Computed values

- BaLa2Ir (R-3m), +0.5% biaxial strain in the (0001) plane: r2SCAN meta-GGA (remark: doubtful) Fermi-surface average of vF 3.092 10⁵ m/s
- tetragonal Pt6CdAl (#123): PET-OMat-S (machine-learned potential) Voigt–Reuss–Hill shear modulus 52.43 GPa, VRH-averaged elastic modulus E 144.2 GPa, C11 227.9 GPa, C12 176.1 GPa, C13 171.1 GPa, C33 245.6 GPa
- CaCd2P2 (P-3m1), -1% biaxial strain in the (0001) plane: PET-MAD-S 1.6 (machine-learned potential) mean atomic volume 22 Å^3/atom [measured: unstrained CaCd2P2 (P-3m1): volume = 22.28 Å³/atom (diffraction)]
- Zr3NbAl2C2 (P3m1), +2% biaxial strain in the (0001) plane, other dimensions held: BEEF-vdW mean density of states in a window of roughly ±0.2 eV centred on EF 0.394 states/eV per atom, ΔE vs. the undeformed cell 12.77 meV/atom, average in-plane stress (tensile positive) 5.938 GPa
- rhombohedral SeS2 (#166): DD-RSH-CAM calculated direct gap Eg,dir 1.322 eV
- monoclinic Cu2SnSeS2 (#9): DFT (PBEsol) (remark: without LO-TO splitting) highest-frequency Γ mode without LO–TO splitting 332 cm^-1
- orthorhombic MgSc5Ni3Ag3 (#44): PET-OMat-S (machine-learned potential) bulk modulus B0 83 GPa
- tetragonal Pb2SeS (#123): HSE06 hybrid DFT ΔHf -0.6 eV per atom